1. Au2IBr (space group Cmme), gap: HSE06, wavelength: 589, thickness: 500: an independent-particle absorption spectrum (r²SCAN+rVV10, shifted to HSE06's gap) calculated height of the onset of absorption above the band gap 0.60 eV, spread of the onset of absorption between polarisations 0.35 eV, absorption coefficient at 589 nm 0.00 per μm, limiting solar efficiency of a film 500 nm thick 7.7 %, refractive index at 589 nm 2.73, birefringence at 589 nm 0.066
2. IrRuNaO6 (space group P312): r²SCAN volume 12.8 Å³/atom
3. CuO (space group P4_2/m): GGA-PBE volume 10.4 Å³/atom; vs measured: CuO (C2/c): volume = 10.13 Å³/atom (diffraction)
4. AlNaS2 (space group Pna2_1): DD-RSH-CAM calculated band gap 5.90 eV
5. MoVO5 (space group P4/n): r²SCAN+U+rVV10 largest atomic moment 0.38 μB, magnetisation 0.00 T, lead of parallel spins over the best other order -21 meV per magnetic atom; vs measured: ordered moment = 0.41 μB (for V, 2 K, neutron powder diffraction)
6. NiSc2H9 (space group Immm): r²SCAN net magnetic moment 0.00 μB/atom
7. InAgS2 (space group R-3m): GGA-PBE volume 20.4 Å³/atom; vs measured: volume = 19.76 Å³/atom (diffraction)
8. SnNiAs (space group Pmn2_1): r²SCAN net magnetic moment 0.00 μB/atom
9. Li2LuScO4 (space group P2/c): r²SCAN electronic permittivity by r2SCAN 3.77
10. Cr3NaO6 (space group C2/c): GGA-PBE volume 11.9 Å³/atom
11. cherepanovite (RhAs): r²SCAN+rVV10 volume 15.4 Å³/atom; vs measured: volume = 15.09 Å³/atom (diffraction)
12. MnCuF4 (space group I4/mcm): r²SCAN volume 11.2 Å³/atom